With Tersoff (force field), we obtain for ordered Ge0.625Si0.375 (space group Cm) (-2% uniaxial strain along [010]) a volume per atom of 21.4 Å^3/atom.

With MACE-MPA-0 (machine-learned potential), we obtain for Nb3HfO8 (space group Immm) a polycrystalline shear modulus in the Voigt-Reuss-Hill approximation of 79.12 GPa, a Hill Young's modulus EH of 212.1 GPa, a Γ-point frequency of the computational cell's topmost phonon branch of 671.2 cm-1, a configurational energy (Cmmm ordering taken as zero) of -7.187 meV/atom, a polycrystalline Poisson's ratio ν (Hill average) of 0.341 and a polycrystalline longitudinal elastic wave velocity vl of 7.085 km/s.

Calculations on PtCoNi6 (space group R-3m) with SCAN yield a magnetic moment of 0.77 Bohr magnetons per atom.

With PBE, we obtain for Ga4N3As (space group Pmm2) (+0.75% shear strain between [010] and [100]) an electronic DOS in a window of about ±0.2 eV centered on the Fermi energy of 0.087 states/eV per atom, a ΔE vs. the undeformed cell of 0.126 meV/atom and a shear stress τ of 0.379 GPa.

Calculations on BAlAsSb (space group R3m) (at 4 GPa) with PBE yield an electronic DOS in a window of about ±0.2 eV centered on the Fermi energy of 0.330 states/eV per atom.

With r2SCAN, we obtain for Ga5N2Sb3 (space group Imm2) (at 3 GPa) a volume per atom of 18.2 Å^3/atom.

Calculations on K2Hg2BiSb (space group P-6m2) (at 2 GPa) with LDA yield a computed band gap of 0.00 eV.

With PBE+D3(BJ), we obtain for MgSnO2 (space group Imma) a formation enthalpy of -1.83 eV atom⁻¹.

With optB86b-vdW, we obtain for anti-NiAs-type NbN a lowest zone-center optical phonon frequency (negative if imaginary) of 177.4 cm-1.

Calculations on a nanosheet of HfVSe4 with PBEsol yield an electronic DOS in a window of about ±0.2 eV centered on the Fermi energy of 0.456 states/eV per atom, a degree of spin polarisation around EF of 72.97 % and a maximum local spin moment of 1.134 μB.

With HSE06@PBE, we obtain for K2NbBiO6 (space group Fm-3m) a computed band gap of 2.17 eV.

With MACE-MPA-0 (machine-learned potential), we obtain for Mg2ZrGeO6 (space group R3) a volume per atom of 10.9 Å^3/atom.

With PET-MAD-S 1.6 (machine-learned potential), we obtain for Ti2TaNbRu4 (space group P4/mmm) a volume per atom of 15.3 Å^3/atom.

Calculations on Tl2BiSbSe4 (space group C2/m) (-1% biaxial strain in the (010) plane) with PBEsol yield a ΔE vs. the undeformed cell of 1.519 meV/atom and a direction-averaged in-plane stress σip (positive for tension) of -0.854 GPa.

With rev-vdW-DF2, we obtain for PtTe (space group R-3m) an electronic DOS in a window of about ±0.2 eV centered on the Fermi energy of 0.482 states/eV per atom and an average Fermi velocity of 7.884 10⁵ m/s.

Calculations on PbSi4CGe4 (space group Imm2) (+2% biaxial strain in the (001) plane) with PET-MAD-S 1.6 (machine-learned potential) yield a volume per atom of 21.0 Å^3/atom.

Calculations on GaN (-1.5% biaxial strain in the (0001) plane) with GFN1-xTB (tight binding) yield a ΔE vs. the undeformed cell of 4.037 meV/atom and a direction-averaged in-plane stress σip (positive for tension) of -3.374 GPa.

Calculations on a nanosheet of BiSbSeTe2 (-3% biaxial strain in its plane) with PBEsol yield a computed band gap of 0.86 eV.

With PBEsol, we obtain for Cd4MgSe2Te3 (space group Imm2) a density of 5.339 g/cm3, an avg. NN distance rNN of 2.722 angstrom, an a-axis length of 4.487 angstrom, a lattice parameter b of 4.488 angstrom, a length of lattice vector c of 31.34 angstrom and an average Mg-site bond length (4 nearest neighbors) of 2.773 angstrom.

With PBEsol, we obtain for NiPt (space group R-3m) a formation enthalpy of -0.05 eV atom⁻¹. Experimentally, NiPt (P4/mmm) has a formation enthalpy of -19 kJ/mol (298 K, calorimetry).

Calculations on ordered Ti1.5Hf1.5N4 (space group Imm2) with r2SCAN yield a volume per atom of 12.1 Å^3/atom.

With r2SCAN, we obtain for YIn2BN4 (space group I4/mmm) an electron effective mass of 0.10 m₀.

With PBE, we obtain for MoRu2Co (space group P4/mmm) a density of 11.07 g/cm3, an avg. NN distance rNN of 2.661 angstrom, an a-axis length of 3.785 angstrom, a length of lattice vector c of 3.740 angstrom and an average Mo-site bond length (12 nearest neighbors) of 2.666 angstrom.

Calculations on WMoO5 (space group Amm2) (+1.2% biaxial strain in the (001) plane) with r2SCAN yield a volume per atom of 13.4 Å^3/atom.